compound & space group & theory & V/N [A^3/atom] & experimental value \\
\hline
O8 Sn1 W2 & P2/c, #13 & r2SCAN & 12 & - \\
9R-barium manganite & - & r2SCAN+U & 13 & volume 12.93 Å³/atom (diffraction) \\
O31 Sn16 & Fmm2, #42 & r2SCAN & 12 & - \\
CeHf7O16 & C2 & r2SCAN & 13 & - \\
Mg2TaN3 & Cmc21 & HSEsol & 13 & - \\
P3 S4 Y8 & C2/m, #12 & r2SCAN & 23 & - \\
Sb3 Ta5 W4 & P42/mmc, #131 & r2SCAN+rVV10 & 17 & - \\
Al4 Ge2 Pt1 Sr1 & P4/mmm, #123 & r2SCAN & 19 & - \\
O8 Sn1 Th3 & P2/c, #13 & r2SCAN & 14 & - \\
4H(a)-tantalum diselenide & - & optB86b-vdW & 22 & TaSe2 (P63/mmc): volume 21.58 Å³/atom (diffraction) \\
SnGeSi2 & I212121 & r2SCAN & 24 & - \\
Fe3 Ga2 Sn1 & P-6m2, #187 & r2SCAN & 16 & - \\
Nd3 O12 Sr1 Ti4 & Pm, #6 & r2SCAN & 12 & - \\
Ag1 Sc1 Se2 & P-3m1, #164 & HSE06 & 22 & - \\
Ho8Bi3O8Te & P4/mmm & r2SCAN & 19 & - \\
Mg7 N2 Sc1 & P-3m1, #164 & r2SCAN & 18 & - \\
O11 Sr1 Ta2 V2 & Cc, #9 & r2SCAN & 15 & - \\
Be1 Co1 Fe2 & F-43m, #216 & r2SCAN & 10 & - \\
TmInN2 & R-3m & r2SCAN+rVV10 & 13 & - \\
Fe3Co2NiSi2 & Amm2 & r2SCAN & 11 & - \\
B6 H24 La1 Y1 & Fm-3, #202 & r2SCAN & 11 & - \\
Si8C8H3 & P63, #173 & r2SCAN & 10 & - \\
I8 In4 La1 Rb1 & Pnnm, #58 & r2SCAN+rVV10 & 44 & - \\
Al6 Ni5 O14 & P-1, #2 & r2SCAN & 9 & - \\
Ag1 Au4 Br1 I4 & I212121, #24 & HSEsol & 38 & - \\
RbAu (rubidium auride) & F-43m, #216 & r2SCAN+rVV10 & 57 & RbAu (Pm-3m): volume 34.41 Å³/atom (293 K, diffraction) \\
SrN4 & I4/mmm & r2SCAN & 16 & - \\
B1 Cu3 Se4 & I-42m, #121 & r2SCAN & 19 & - \\
Nd2O2(SO4) & C2/c & r2SCAN+rVV10 & 13 & Nd2O2(SO4) (I222): volume 12.90 Å³/atom (300 K, diffraction) \\
ScWB4 & Pbam & r2SCAN & 10 & - \\
Pt2 Sn2 Ta1 Y1 & I-42d, #122 & r2SCAN & 22 & - \\
Dy6 O12 U1 & P21/c, #14 & r2SCAN & 14 & - \\